Computed values

Formula; Space group; System; experimental value; Functional; Volume [Å³ per atom]
As4 Ca3 La2; Pnma, #62; treated as non-magnetic; -; r2SCAN meta-GGA; 28.8
Ga2 Mn1 Si3; Pmm2, #25; -; -; r2SCAN meta-GGA; 17.7
Sr4O2(SO4)S; P1; -; -; r2SCAN meta-GGA; 18.1
Ge1 Si3; R-3m, #166; -; -; r2SCAN meta-GGA; 20.7
Bi1 Mo1 O4; P2_1/c, #14; -; -; r2SCAN+rVV10; 12.8
Al1 Lu1 Mn1; Imma, #74; -; -; r2SCAN meta-GGA; 19.0
Be4As2Te; P42/nmc; -; -; r2SCAN+rVV10; 16.8
Bi2 Fe1 O6 Pd1; P-1, #2; -; -; r2SCAN+U+rVV10; 13.9
β-CrPO4; Cmcm; -; CrPO4 (Imma): volume 11.74 Å³/atom (diffraction); r2SCAN+U; 10.3
Cu2 Ni3 W1; C2/m, #12; -; -; r2SCAN meta-GGA; 11.6
Cd2 F6 Ti1; R-3, #148; -; -; r2SCAN+U; 19.3
Cs1 Li3 S4 Ti1; R3m, #160; -; -; HSEsol; 26.1